First-principles data

[r2SCAN] RbNpS2O8 (P21/c, monoclinic): cell volume per atom = 14.4 Å^3/atom [lab value: volume 14.26 Å³/atom (296 K, diffraction)]
[r2SCAN] ZnCoFe2N (P4/mmm, tetragonal): cell volume per atom = 10.7 Å^3/atom